formula & symmetry & system & observed & theory & remark & result \\
\hline
NbTaY$_{2}$O$_{8}$ & #5 & nitrogen replacing oxygen (site 1 of 4), 1 in 16 & - & r²SCAN+rVV10 & doubtful: it includes the strain energy of another functional's geometry & substitution energy 5.4 eV \\
ZnGaInO$_{4}$(11$\bar{2}$0) slab & #160 & 5.0 Å film & - & HSE06+D3(BJ)-ATM & - & ionization energy 6.8 eV \\
Al$_{3}$Cu$_{2}$ & #164 & tin replacing aluminum (11-fold site), 5.56% Sn & - & RPBE & - & density of states within about 0.4 eV of the Fermi level 0.316 states/eV per atom \\
Al$_{3}$Ni$_{2}$Co & #65 & - & - & PBEsol & - & lattice constant a 4.047 Å; lattice constant b 12.15 Å; lattice constant c 2.827 Å; density 6.145 g/cm³; mean distance to the nearest neighbour 2.460 Å; shortest distance between two atoms 2.451 Å \\
Fe6Co5Ni & Cmmm & - & - & r2SCAN & - & magnetic moment 2.3 μB per atom \\
AlSb & #216 & - & band gap = 1.62 eV (cubic, 298 K) & PBE & - & calculated band gap 1.2 eV \\
Al$_{2}$YN$_{3}$ & #11 & - & - & r2SCAN & - & lattice constant a 5.658 Å; lattice constant b 3.047 Å; lattice constant c 7.517 Å \\
MnCrTe$_{2}$(10$\bar{1}$0) slab & #164 & 7.1 Å film & - & PBEsol & - & surface energy 0.6 J/m² \\
AlGa$_{2}$In$_{3}$P$_{6}$ & #1 & mercury replacing indium (site 1 of 2), 1 in 9 & - & r²SCAN+SOC & doubtful: it includes the strain energy of another functional's geometry & substitution energy 1.7 eV \\
gamma-AlH$_{3}$(100) slab & - & 8.1 Å film & bulk AlH3 (R-3c): optical gap = 3.72 eV (powder, UV-vis diffuse reflectance absorption edge) & PBE & - & calculated band gap 2.6 eV \\
Nb$_{2}$FeAlBa$_{4}$O$_{12}$ & #38 & - & - & PET-OMat-S (machine-learned potential) & doubtful & bulk modulus 135 GPa \\
Sc$_{2}$GeSb$_{2}$Se$_{7}$ & #164 & - & - & rev-vdW-DF2 & - & lattice constant a 3.955 Å; lattice constant c 22.42 Å \\
SnPbSSe & #160 & - & - & HSE06@PBE & - & calculated band gap 0.2 eV \\
BiMnSbTe$_{4}$ & - & tin replacing antimony in a sheet, 1 in 4 & - & PBE & doubtful & work function 4.5 eV \\
NiCoFe & #44 & - & - & EAM (force field) & without LO-TO splitting & highest zone-center phonon 265 cm⁻¹ \\
AlGa$_{4}$Sb$_{5}$(100) slab & #44 & 6.5 Å film & Al0.2Ga0.8Sb (alloy, F-43m): band gap = 0.94 eV (300 K, cast ingot, p-type 8.6e17 to 2.8e18 cm-3, optical) & PBEsol & - & calculated band gap 0.0 eV \\
Pt2Mo-type Ni$_{2}$V(010) slab & #71 & 7.0 Å film & - & MACE-MPA-0 (machine-learned potential) & - & surface energy 2.9 J/m² \\
fcc Ir & Fm-3m & (001) surface, 3.8 Å film & work function = 5.67 eV (fcc, single crystal, (001) face) & optB86b-vdW & - & work function 5.9 eV \\
PbSO$_{3}$(010) slab & #11 & 10.6 Å film & - & PBE & - & ionization energy 6.1 eV \\
ScAgKCsCl$_{6}$ & #216 & mercury replacing silver, 1 in 4 & - & PBEsol & doubtful: it includes the strain energy of another functional's geometry & substitution energy 0.9 eV \\
1T-SnSe$_{2}$ & - & neutral fluorine interstitial defect, 27-atom cell, Sn-rich & - & PBE+D3(BJ) & - & formation energy -1.5 eV \\
tetragonal BaFe2As2 & I4/mmm & (100) surface, 7.9 Å film & BaFe2As2 (122-type iron arsenide, I4/mmm): work function = 1.8 eV ((001) face, photoemission spectroscopy) & PBE & doubtful & work function 3.1 eV \\
PdIr(11$\bar{2}$0) slab & #166 & 5.4 Å film & - & PBE & - & work function 5.0 eV \\
Cr2ICl2Br3 & - & sheet & - & MS2 & doubtful: the cell and its end members may not have kept one structure & energy of mixing from Cr2Cl3Br3 and Cr2I3Br3 as such sheets -1.738 meV/atom \\